First-principles data

r²SCAN+D3(BJ) predicts that trigonal TlSiS3 (P-31m, trigonal) has a volume of 22.7 Å³/atom.

r2SCAN gives hexagonal Na2TiF6 (P-62m, hexagonal) a volume of 10.3 Å³/atom. In the lab, Na2TiF6 (P-3m1) shows a volume of 13.93 Å³/atom (diffraction).

CHGNet 0.3.0 (machine-learned potential) gives rhombohedral AlBN2 (R3m, rhombohedral) (+0.8% [0001] uniaxial strain) a volume of 8.2 Å³/atom.

r²SCAN+SOC gives tetragonal AgScSe2 (I-42d, tetragonal) a volume of 27.6 Å³/atom.

r2SCAN predicts that tetragonal GaAl6Sb7 (I-4m2, tetragonal) has a volume of 29.4 Å³/atom.

PBEsol predicts that rhombohedral Pd2AgB (R3m, rhombohedral) has a volume of 13.6 Å³/atom.

r²SCAN+SOC predicts that tetragonal K6Au4BrCl (I4/mmm, tetragonal) has a volume of 29.9 Å³/atom.

LDA predicts that MgHfN2 (R-3m) has a volume of 10.9 Å³/atom.

r²SCAN+SOC gives tetragonal Y3Pd2Al (P4/mmm, tetragonal) a volume of 22.2 Å³/atom.

r2SCAN gives Li2MgCl4 (Cmmm) a volume of 19.5 Å³/atom.

PET-MAD-S 1.6 (machine-learned potential) gives tetragonal TaWGeSi3 (P4mm, tetragonal) a volume of 14.2 Å³/atom.

PBEsol gives rhombohedral Ga7P3AsSb3 (R3m, rhombohedral) a volume of 24.0 Å³/atom.

PBEsol gives PdAg2I6 (P-31m) a volume of 30.2 Å³/atom.

PET-OMat-S (machine-learned potential) predicts that orthorhombic GaAlNAs (P2221, orthorhombic) has a volume of 16.6 Å³/atom.

PBEsol gives rhombohedral SrSnF6 (R-3m, rhombohedral) a volume of 13.8 Å³/atom.

r²SCAN+D3(BJ)-ATM gives Fr2AgGaF6 (Fm-3m) a volume of 17.5 Å³/atom.